We ran LDA on Tl<sub>2</sub>Ba (space group P6<sub>3</sub>/mmc) (remark: doubtful) and found that its electronic density of states near the Fermi level (within about 0.2 eV) is 0.183 states/eV per atom.
We ran PBEsol on the (100) face of VTiO<sub>4</sub> (space group P-42<sub>1</sub>m) (6.8 Å thick) and found that its γ<sub>surf</sub> is 0.79 J/m^2.
When the (100) surface of Cd5S2Se2Te (space group Imm2) (6.4 Å film) is calculated with r²SCAN, the theoretical band gap E<sub>g</sub> is 2.03 eV.
We ran PBE0@PBE on the (110) face of zinc-blende gallium(III) phosphide (space group F-43m) (5.8 Å thick) and found that its theoretical minimum direct energy gap is 2.225 eV. In the lab, bulk GaP (F-43m) shows a smallest direct gap of 2.78 eV (298 K, at zone centre).
When Al<sub>2</sub>Ga<sub>2</sub>InAs<sub>5</sub> (space group R3m) is calculated with PET-OMat-S+D3(BJ) (machine-learned potential), the bulk elastic modulus is 65 GPa.
We ran PBE on the (100) face of gold (space group I4/mmm) (8.5 Å thick) and found that its work function is 4.88 eV. Experiment gives Au (Fm-3m) a work function of 5.22 eV ((100) face).
When the (010) face of Al<sub>6</sub>NiCoRu<sub>4</sub> (space group Cmmm) (12.4 Å thick) is calculated with r²SCAN, the net spin moment is 0.06 Bohr magnetons per atom.
When the (11-20) face of AlScN<sub>2</sub> (space group P3m1) (6.7 Å thick) is calculated with WC, the ionization energy is 4.42 eV.
When N substituting for C in ZrTaC2 (space group R-3m) (1 in 14) is calculated with RPBE, the electronic density of states near the Fermi level (within about 0.4 eV) is 0.276 states/eV per atom.
We ran vdW-DF-cx on the (001) face of VHfO<sub>4</sub> (space group P2<sub>1</sub>) (5.0 Å thick) (remark: doubtful: it includes the strain energy of another functional's geometry) and found that its γ<sub>surf</sub> is 2.71 J/m^2.
We ran PBE+D3(BJ) on GeSeS (space group Ima2) and found that its ΔE<sub>f</sub> is -0.28 eV/atom.
We ran r²SCAN on rock-salt sodium hydride and found that its a is 4.782 Å, its theoretical density is 1.457 g cm⁻³, its average distance from each atom to its closest neighbor is 2.391 Å and its smallest interatomic separation is 2.391 Å. When it is measured, a = 4.88 Å (rock salt, X-ray diffraction) and the density is 1.396 g/cm³ (rock-salt).
We ran LDA on an ultrathin sheet of In<sub>2</sub>TeSe (space group C2/m) (1-layer) and found that its directionally averaged hole effective mass (harmonic mean) is 0.881 m_e.
We ran SCAN on NiAs-type chromium(II) telluride and found that its electronic density of states near the Fermi level (within about 0.4 eV) is 0.372 states/eV per atom, its spin polarization near E<sub>F</sub> is 96.62 % and its maximum spin magnetic moment on a single atom is 3.980 μ_B. When it is measured, the ordered moment is 2.45 μB (NiAs type, for Cr).
We ran PBE on beta-strontium disilicide (space group I4<sub>1</sub>/amd) and found that its cell volume per atom is 22.9 Å^3/atom. Experimentally, it has a volume of 22.63 Å³/atom (diffraction).
When a N-on-O substitution (6-fold site) in BZO (space group I4/mcm) (N doping level: 8.33%) is calculated with PBE0, the theoretical maximum bandgap in the neighbourhood of the Fermi energy is 2.522 eV, the theoretical HOMO-LUMO gap is 0.000 eV, the net spin magnetisation per cell is 1 μ_B and the maximum spin magnetic moment on a single atom is 0.640 μ_B. Experimentally, undoped BaZrO3 (cubic perovskite, Pm-3m) has a band gap of 5.3 eV.
We ran PBE on the (11-20) face of Al<sub>4</sub>P<sub>3</sub>As (space group R3m) (5.9 Å thick) and found that its γ<sub>surf</sub> is 0.88 J/m^2.
We ran PET-OMat-S (machine-learned potential) on Bi<sub>2</sub>Sn<sub>2</sub>Ni<sub>3</sub> (space group C2/m) and found that its bulk elastic modulus is 87 GPa.
We ran r2SCAN+D3(BJ) on an ultrathin sheet of α-stannous oxide (space group P4/nmm) (1-layer) and found that its cleaving energy is 0.47 J/m^2.
We ran HSE06@PBE on the (11-20) surface of B2NP (space group R3m) (8.7 Å film) and found that its ionization energy is 5.25 eV.
We ran PBE+D3(BJ) on the neutral Nb vacancy in niobium disulphide (space group P6<sub>3</sub>/mmc) (supercell of 24 atoms) and found that its average displacement of first-nearest-neighbor atoms away from the defect site is 0.010 Å and its largest atomic shift in the host crystal is 0.063 Å.
We ran r²SCAN on the neutral W vacancy (site 1 of 2) in MoWN<sub>2</sub> (space group P3m1) (supercell of 32 atoms) and found that its electronic density of states near the Fermi level (within about 0.4 eV) is 0.347 states/eV per atom.
When In6Te3Se2S (space group P3m1) is calculated with PET-OMat-S+D3(BJ) (machine-learned potential), the elastic constant C<sub>44</sub> is 9.22 GPa and the polycrystalline Poisson's ratio ν (Hill average) is 0.291.
We ran PBEsol on Li2TaNbO6 (space group R3) and found that its VRH shear modulus G is 39.04 GPa, its E<sub>Hill</sub> is 102.2 GPa, its Γ-point frequency of the computational cell's topmost phonon branch is 776.2 1/cm, its mixing enthalpy with respect to R-3 LiNbO<sub>3</sub> and R-3 LiTaO<sub>3</sub> is 0.969 meV per atom, its polycrystalline Poisson's ratio ν (Hill average) is 0.309 and its polycrystalline longitudinal sound velocity is 4.957 km s⁻¹.